Calculated properties

| Formula | Space group | System | Method | Remark | Result | expt. |
|---|---|---|---|---|---|---|
| zinc-blende lithium chloride | - | - | DFT (PBEsol) | - | volume 20.1 Å³ per atom | LiCl (Fm-3m): volume 17.00 Å³/atom (diffraction) |
| AgIn$_{2}$Zn | Pm, No. 6 | cell parameters taken from Au$_{2}$AgZn | DFT (PBEsol) | - | mean nearest-neighbour (NN) spacing 2.691 Å; mean distance between the indium site and the 13 closest atoms 2.915 Å | - |
| As$_{4}$PdSr$_{3}$ | Immm, No. 71 | - | PBEsol+DMFT | - | maximum PM-phase persistent d-shell moment 0.003 Bohr magnetons; maximum short-time (τ = 0) d-shell moment 0.722 Bohr magnetons; quasiparticle mass enhancement 1/Z 1.010 | - |
| L21 Au$_{2}$InLu | - | - | TM | - | density of electronic states g(E) within roughly 0.2 eV on either side of the Fermi level 0.401 states/eV per atom; mean Fermi velocity ⟨v$_{F}$⟩ 8.617 10⁵ m/s | - |
| PdAu2Zn | I-4m2 | - | MACE-MPA-0 (machine-learned potential) | without LO-TO splitting | ω$_{max}$(Γ) 148 cm⁻¹ | - |
| HO$_{2}$PbV | P4/mmm, No. 123 | - | r2SCAN+SOC | not the ground state | total magnetic moment per atom 0.39 Bohr magnetons per atom | - |
| LiVN2 | I-42d | - | r2SCAN meta-GGA | - | calculated E$_{g}$ (direct) 2.014 eV | - |
| GeNiZn | P4/nmm, No. 129 | - | DFT (PBEsol) | without LO-TO splitting | ω$_{max}$(Γ) 241 cm⁻¹ | - |
| Nb$_{2}$Pt | I4/mcm, No. 140 | +0.8% (001) biaxial strain | r2SCAN meta-GGA | - | lattice parameter a 6.442 Å; cell length c 5.181 Å; ρ$_{calc}$ 11.77 g/cm³; mean nearest-neighbour (NN) spacing 2.707 Å; shortest Nb nearest-neighbour distance 2.765 Å; distance from niobium to the furthest atom in its first coordination sphere 2.792 Å | - |
| As$_{3}$SSc$_{4}$ | Cmmm, No. 65 | - | r2SCAN meta-GGA | - | minimum optical phonon frequency ω$_{min}$ at the Γ point (imaginary modes negative) 116.8 cm⁻¹ | - |
| cubic double perovskite strontium aluminum tantalate | - | - | GAM | - | calculated E$_{g}$ (direct) 3.630 eV | - |
| BIn$_{2}$P$_{3}$ | I-4m2, No. 119 | -1.5% biaxial (001) strain at constant perpendicular cell length | M11 | - | calculated E$_{g}$ (direct) 5.442 eV | - |
| PPdTi | P-62m, No. 189 | - | PET-OMat-S (machine-learned potential) | - | volume 14.6 Å³ per atom | - |
| MoRu | Pmma, No. 51 | - | HSE06 hybrid DFT | without LO-TO splitting | ω$_{max}$(Γ) 206 cm⁻¹ | - |
| AlAs$_{4}$BGa$_{2}$ | P3m1, No. 156 | cell parameters taken from Ga$_{2}$AlBP$_{4}$ | r2SCAN meta-GGA | without LO-TO splitting | ω$_{max}$(Γ) 684 cm⁻¹ | - |
| Al$_{2}$La$_{6}$O | Fm-3m, No. 225 | - | DFT (PBEsol) | - | bulk modulus B$_{0}$ 42 GPa | - |
| Ruddlesden-Popper Sr2TiO4 | I4/mmm | +3% shear strain between [100] and [001] | HISS | - | calculated E$_{g}$ (direct) 4.396 eV | - |
| AgCu$_{3}$ | Cmmm, No. 65 | - | PET-OMat-S (machine-learned potential) | - | volume 13.4 Å³ per atom | - |
| ordered LaAl$_{0.25}$Ga$_{0.75}$ | Cm, No. 8 | +1% (001) biaxial strain | DFT (PBEsol) | - | density of electronic states g(E) within roughly 0.2 eV on either side of the Fermi level 1.039 states/eV per atom; strain energy 1.593 meV per atom; half-trace of the in-plane stress tensor (compression negative) 0.830 GPa | - |
| BaBi$_{2}$Hf | R-3m, No. 166 | +2% biaxial (0001) strain at constant perpendicular cell length | DFT (PBEsol) | - | minimum optical phonon frequency ω$_{min}$ at the Γ point (imaginary modes negative) 67.97 cm⁻¹ | - |
| CoFe$_{2}$ | P-3m1, No. 164 | +3% biaxial (0001) strain at constant perpendicular cell length | PBEsol+DMFT | - | maximum PM-phase persistent d-shell moment 2.411 Bohr magnetons; maximum short-time (τ = 0) d-shell moment 2.681 Bohr magnetons | - |
| Cu$_{2}$Pd$_{3}$V | P4/mmm, No. 123 | - | DFT (PBEsol) | - | bulk modulus B$_{0}$ 195 GPa | - |
| Sr4HfPbO8 | P2/m | +6.75% shear strain between [001] and [010] | GW (G₀W₀@PBEsol) | - | calculated E$_{g}$ (direct) 3.021 eV | - |
| Ga$_{2}$GeNi$_{2}$ | P-3m1, No. 164 | - | SevenNet-0 (machine-learned potential) | - | single-crystal elastic constant C44 27.63 GPa; Voigt-Reuss-Hill Poisson ratio ν$_{VRH}$ 0.391; polycrystalline longitudinal sound velocity 4.653 km s⁻¹; S-wave velocity of the polycrystalline material 1.968 km s⁻¹; elastic-constant Debye temperature T$_{D}$ 273.5 K | - |